According to LDA, rock-salt TiN (Fm-3m) (remark: without LO-TO splitting) has a highest Γ-point phonon frequency of 552 cm⁻¹.
According to LDA, ordered Zr0.8Hf0.2N (R-3m, no. 166) (remark: doubtful: it includes the strain energy of another functional's geometry) has an enthalpy of formation of -2.19 eV per atom.
At the LDA level, ZrTaNb2N4 (P3m1, no. 156) shows a mean atomic volume of 10.6 Å³ per atom.
According to r2SCAN+rVV10, Th2AlAu3 (P-6m2) has a DOS within ~0.2 eV of EF of 0.811 states/eV per atom.
According to r²SCAN, monoclinic NaOH (P21/m) (-2% biaxial strain in the (001) plane) has a lowest zone-centre optic mode frequency (negative when imaginary) of -248.3 cm⁻¹, a relative permittivity εr (electronic contribution, averaged over directions) of 2.237 and a mean long-wavelength refractive index of 1.496. In the lab, unstrained NaOH (orthorhombic, Cmcm) shows a refractive index of 1.472 (at 589 nm, greatest principal value).
At the GGA-PBEsol level, SnGe (P63mc) (+2.4% uniaxial strain along [0001], other dimensions held) (remark: without LO-TO splitting) shows a highest Γ-point phonon frequency of 228 cm⁻¹.
According to r²SCAN, ordered Hf0.5Zr0.5NbO4 (P2, no. 3) has a density ρ of 6.665 g/cm^3, an average nearest-neighbor distance of 2.002 Å, a lattice parameter along the a axis of 4.822 Å, a b-axis lattice constant of 5.726 Å, a c-axis lattice parameter of 5.266 Å and a conventional-cell β of 90.92 deg.
According to GGA-PBEsol, CaB3C3 (R3m, no. 160) has a density ρ of 2.597 g/cm^3, an average nearest-neighbor distance of 1.671 Å, a lattice parameter along the a axis of 6.521 Å, a c-axis lattice parameter of 5.654 Å and an average Ca-site bond length (6 nearest neighbors) of 2.693 Å.
According to PET-OMat-S (machine-learned potential), RuCoNi2Si8 (P4/mmm, no. 123) (remark: without LO-TO splitting) has a highest Γ-point phonon frequency of 409 cm⁻¹.
According to MACE-MPA-0 (machine-learned potential), scandium orthotantalate (Cmmm, no. 65) has a lowest zone-centre optic mode frequency (negative when imaginary) of 16.32 cm⁻¹.
According to GGA-PBEsol, KSr2AsI2 (P-6m2, no. 187) (on the lattice of RbSr2AsI2) (remark: without LO-TO splitting) has a highest Γ-point phonon frequency of 172 cm⁻¹.
At the r²SCAN level, Nb6BiSb (Pm-3, no. 200) shows a lattice parameter along the a axis of 5.315 Å, a density ρ of 9.820 g/cm^3, an average nearest-neighbor distance of 2.710 Å, a minimum first-shell coordination distance d_min of Nb of 2.623 Å and a longest center-to-vertex distance in the Nb coordination polyhedron of 3.255 Å.
According to SevenNet-l3i5 (machine-learned potential), Ca2ZrTiO6 (P4/mmm) has a mean atomic volume of 13.2 Å³ per atom.
According to SevenNet-l3i5 (machine-learned potential), PdNi3Ag2Sn2 (Pm, no. 6) has a mean atomic volume of 15.6 Å³ per atom.
At the r2SCAN+D3(BJ) level, sulvanite-type Cu3TaSe4 (P-43m) (+2.4% uniaxial strain along [111], other dimensions held) (remark: without LO-TO splitting) shows a highest Γ-point phonon frequency of 280 cm⁻¹.
At the GGA-PBE level, HfTaC2 (P4/mmm, no. 123) shows an elastic tensor component C13 of 123.2 GPa, an elastic tensor component C33 of 596.1 GPa and an elastic tensor component C44 of 184.9 GPa.
According to LDA, ordered ZnS0.5Se0.5 (P3m1, no. 156) (+3% biaxial strain in the (0001) plane) has a mean atomic volume of 21.1 Å³ per atom.
At the r2SCAN+rVV10 level, WMoSe2Te2 (P3m1) shows a computed energy band gap of 0.56 eV.
According to PET-OMat-S (machine-learned potential), AgMgN (P6_3/mmc, no. 194) has an enthalpy of formation of 0.19 eV per atom.
At the SevenNet-0 (machine-learned potential) level, α-LiAlO2 (R-3m) (+2% biaxial strain in the (0001) plane, other dimensions held) (remark: without LO-TO splitting) shows a highest Γ-point phonon frequency of 641 cm⁻¹.
According to WC, tungstia (Pm-3m, no. 221) (-3% uniaxial strain along [110]) has a lowest zone-centre optic mode frequency (negative when imaginary) of -286.9 cm⁻¹.
According to GGA-PBE, a two-dimensional crystal of GeSb2SeTe3 has an enthalpy of formation of -0.14 eV per atom.
According to PBE+D3(BJ), beta-quartz silicon(IV) oxide (-3% biaxial strain in the (11-20) plane) has a mean atomic volume of 13.5 Å³ per atom. Experimentally, unstrained SiO2 (P6222) has a volume of 13.23 Å³/atom (diffraction).
According to PBE+U, yttrium orthochromite (R-3c, no. 167) has a largest on-site spin moment of 2.926 μB. Experimentally, YCrO3 (orthorhombic perovskite, Pnma) has an ordered moment of 2.45 μB (for Cr, 12 K, neutron powder diffraction).